First-principles data

At the PBEsol level, Al5Pd4Si3 [P-43m] (wavelength: 585, thickness: 10) shows a contrast of the reflectance between polarisations at 585 nm of 0 points.

According to r²SCAN, NiSc2CaC4 [Immm] has an energy of formation of -0.27 eV/atom.

At the phonons alone in r2SCAN, at 300 K level, SnRh2Li [Fm-3m] shows a mean free path of electrons at 300 K in r2SCAN of 31.7 nm.

According to G0W0@r2SCAN (with r2SCAN's spin-orbit coupling added), Bi2TlRbS4 [P2/m] has a theoretical least direct gap by G0W0 with spin-orbit coupling of 1.00 eV and a theoretical excess of the least direct gap over the band gap by G0W0 with spin-orbit coupling of 0.00 eV.

According to r²SCAN, CuLa3GeO7 [P6_3] has a theoretical band gap of 2.22 eV.

At the HSE06+D3 level, TaKTe2 [P-6m2] shows a net moment of 0.00 μB/atom.

According to PBEsol, Reuss's bound at 300 K, Zr7B10N2 [R-3m] has a Reuss bulk modulus at 300 K by PBEsol of 245.4 GPa.

According to GW (G0W0@r2SCAN), LiI [P63mc] has a theoretical band gap of 6.80 eV. In experiments on LiI (P63mc), the optical gap is 6.12 eV (film, exciton spectrum).